Simulation summary

PBE+D3(BJ) run on trigonal TaWS3Se (P3m1) finished: lattice constant a = 3.260 Å, lattice constant c = 12.18 Å, density = 8.003 g/cm³, mean distance to the nearest neighbour = 2.458 Å, shortest distance from Se to its first shell of neighbours = 2.540 Å, longest distance from Se to its first shell of neighbours = 2.540 Å
DFT-PBEsol run on rhombohedral Al4C3, (0001) biaxial strain, ε = -1.5% finished: lattice constant a = 3.289 Å, lattice constant c = 25.10 Å, density = 3.051 g/cm³, mean distance to the nearest neighbour = 1.955 Å, shortest distance from C to its first shell of neighbours = 1.920 Å, longest distance from C to its first shell of neighbours = 2.184 Å [measured: unstrained Al4C3 (D7_1 type, R-3m): a = 3.33, c = 24.98 Å; unstrained Al4C3 (hexagonal, R-3m): density = 2.95 g/cm³ (298 K)]
PBE+D3(BJ) run on Bi2TeI (R-3m), -1.5% biaxial strain in the (0001) plane finished: lattice constant a = 4.329 Å, lattice constant c = 53.52 Å, density = 7.712 g/cm³, mean distance to the nearest neighbour = 3.095 Å, shortest distance from I to its first shell of neighbours = 3.270 Å, longest distance from I to its first shell of neighbours = 3.270 Å [measured: unstrained Bi2TeI (R-3m): a = 4.38 Å (XRD)]
DFT-PBEsol run on tetragonal SrCaMn2O6 (P4/mmm) (remark: not the ground state) finished: lattice constant a = 5.311 Å, lattice constant c = 3.752 Å, density = 5.234 g/cm³, mean distance to the nearest neighbour = 2.030 Å
DFT-PBEsol run on trigonal CrWN2 (P-3m1) (remark: doubtful) finished: lattice constant a = 2.772 Å, lattice constant c = 5.389 Å, density = 12.22 g/cm³, mean distance to the nearest neighbour = 2.063 Å
DFT-PBEsol run on tetragonal Cr3Fe3Ni2C2 (P-4m2) (remark: doubtful) finished: lattice constant a = 3.726 Å, lattice constant c = 7.472 Å, density = 7.441 g/cm³, mean distance to the nearest neighbour = 2.011 Å, shortest distance from Ni to its first shell of neighbours = 2.590 Å, longest distance from Ni to its first shell of neighbours = 2.687 Å
DFT-PBEsol run on monoclinic SnGeSi4N8 (Pm), -1.5% axial strain in the [001] direction finished: lattice constant a = 7.758 Å, lattice constant b = 3.021 Å, lattice constant c = 7.782 Å, density = 4.277 g/cm³, mean distance to the nearest neighbour = 1.759 Å, shortest distance from N to its first shell of neighbours = 1.691 Å
DFT-PBEsol run on double perovskite Cs2CuBiCl6 (Fm-3m), at 2 GPa finished: lattice constant a = 10.20 Å, density = 4.707 g/cm³, mean distance to the nearest neighbour = 2.680 Å, shortest distance from Cl to its first shell of neighbours = 2.414 Å, longest distance from Cl to its first shell of neighbours = 2.684 Å, change in volume = -4.807 %
DFT-PBEsol run on Ni3Ag3Sn2 (Amm2) finished: lattice constant a = 4.440 Å, lattice constant b = 5.621 Å, lattice constant c = 9.801 Å, density = 10.01 g/cm³, mean distance to the nearest neighbour = 2.659 Å, shortest distance from Ni to its first shell of neighbours = 2.595 Å
DFT-PBEsol run on orthorhombic Ca3ZnF8 (Cmmm), (100) biaxial strain, ε = -2.4% finished: lattice constant a = 7.204 Å, lattice constant b = 6.986 Å, lattice constant c = 6.716 Å, density = 3.317 g/cm³, mean distance to the nearest neighbour = 2.105 Å, shortest distance from Ca to its first shell of neighbours = 2.186 Å
DFT-PBEsol run on InSbNi2O6 (R3), -2% biaxial strain in the (0001) plane finished: lattice constant a = 5.099 Å, lattice constant c = 14.30 Å, density = 6.961 g/cm³, mean distance to the nearest neighbour = 2.000 Å, shortest distance from O to its first shell of neighbours = 1.983 Å, longest distance from O to its first shell of neighbours = 2.253 Å [measured: unstrained InSbNi2O6 (trigonal corundum-related Ni3TeO6 type, R3): a = 5.217, c = 14.017 Å (295 K, hexagonal setting, X-ray powder diffraction)]
rVV10 run on trigonal Ge2V2Te5 (P-3m1) finished: lattice constant a = 4.124 Å, lattice constant c = 16.61 Å, density = 6.008 g/cm³, mean distance to the nearest neighbour = 2.867 Å
DFT-PBEsol run on moganite (SiO2) (C2/c) finished: lattice constant a = 13.88 Å, lattice constant b = 4.926 Å, lattice constant c = 8.756 Å, density = 2.563 g/cm³, mean distance to the nearest neighbour = 1.630 Å, β of the conventional cell = 128.7 ° [measured: SiO2 (α-tridymite): density = 2.26 g/cm³]
DFT-PBEsol run on monoclinic PdNi3Ge2Si2 (Pm), (001) biaxial strain, ε = -0.5% finished: lattice constant a = 5.326 Å, lattice constant b = 3.385 Å, lattice constant c = 5.828 Å, density = 7.647 g/cm³, mean distance to the nearest neighbour = 2.327 Å, shortest distance from Si to its first shell of neighbours = 2.231 Å
DFT-PBE run on Mg2ZrTiS6 (R3), -2% uniaxial strain along [11-20] finished: lattice constant a = 6.360 Å, lattice constant c = 17.56 Å, density = 3.121 g/cm³, mean distance to the nearest neighbour = 2.466 Å, shortest distance from Ti to its first shell of neighbours = 2.384 Å, longest distance from Ti to its first shell of neighbours = 2.516 Å
DFT-PBEsol run on Ag2TeO3 (C2/m), -1% uniaxial strain along [100] finished: lattice constant a = 11.44 Å, lattice constant b = 6.167 Å, lattice constant c = 7.427 Å, density = 5.923 g/cm³, mean distance to the nearest neighbour = 2.015 Å, shortest distance from Ag to its first shell of neighbours = 2.049 Å
DFT-PBEsol run on trigonal NiCuAl3 (P3m1) finished: lattice constant a = 4.068 Å, lattice constant c = 4.891 Å, density = 4.814 g/cm³, mean distance to the nearest neighbour = 2.429 Å, shortest distance from Cu to its first shell of neighbours = 2.444 Å, longest distance from Cu to its first shell of neighbours = 2.749 Å
DFT-PBE run on rhombohedral CoNi2Cu (R3m), +1.2% axial strain in the [11-20] direction finished: lattice constant a = 2.496 Å, lattice constant c = 24.68 Å, density = 8.904 g/cm³, mean distance to the nearest neighbour = 2.477 Å, shortest distance from Ni to its first shell of neighbours = 2.458 Å, longest distance from Ni to its first shell of neighbours = 2.539 Å
DFT-PBE run on rhombohedral TiBiFe2O6 (R3), at p = 3 GPa finished: lattice constant a = 5.310 Å, lattice constant c = 14.19 Å, density = 6.677 g/cm³, mean distance to the nearest neighbour = 1.993 Å
DFT-PBEsol run on monoclinic AlIn5As6 (Cm), -3% axial strain in the [010] direction finished: lattice constant a = 7.440 Å, lattice constant b = 12.36 Å, lattice constant c = 7.441 Å, density = 5.432 g/cm³, mean distance to the nearest neighbour = 2.546 Å, shortest distance from As to its first shell of neighbours = 2.458 Å
DFT (LDA) run on hexagonal BeAl (P-6m2), at p = 4 GPa finished: lattice constant a = 2.656 Å, lattice constant c = 3.898 Å, density = 2.510 g/cm³, mean distance to the nearest neighbour = 2.480 Å, shortest distance from Be to its first shell of neighbours = 2.480 Å, longest distance from Be to its first shell of neighbours = 2.656 Å
DFT-PBEsol run on monoclinic RbFePBr (Cc) (remark: doubtful) finished: lattice constant a = 7.323 Å, lattice constant b = 11.81 Å, lattice constant c = 5.238 Å, density = 3.959 g/cm³, mean distance to the nearest neighbour = 2.479 Å, β of the conventional cell = 110.9 °
DFT-PBEsol run on orthorhombic WMo5C6 (Amm2) finished: lattice constant a = 5.622 Å, lattice constant b = 2.898 Å, lattice constant c = 15.03 Å, density = 9.978 g/cm³, mean distance to the nearest neighbour = 2.182 Å, shortest distance from Mo to its first shell of neighbours = 2.182 Å
DFT-PBEsol run on tetragonal RuPdZnPb (P4mm), (001) biaxial strain, ε = +0.8% finished: lattice constant a = 3.251 Å, lattice constant c = 6.116 Å, density = 12.33 g/cm³, mean distance to the nearest neighbour = 2.714 Å, shortest distance from Pd to its first shell of neighbours = 2.695 Å, longest distance from Pd to its first shell of neighbours = 3.313 Å